Calculations on BaSiOS$_2$ in P2$_1$ with HSE yield a calculated smallest direct gap of 4.69 eV.
As measured, Cu3Ba2O4Cl2 (I4/mmm) has a volume of 19.10 Å³/atom (diffraction). With r2SCAN+rVV10, we obtain for Cu$_3$Ba$_2$O$_4$Cl$_2$ in I4/mmm a mean atomic volume of 18.9 Å³ per atom.
Calculations on PtNi$_2$O$_4$ in Cmmm with r²SCAN yield a mean atomic volume of 10.8 Å³ per atom.
Calculations on Ca3Mg3N4 in Pm with r2SCAN+rVV10 yield an enthalpy of formation of -0.96 eV per atom.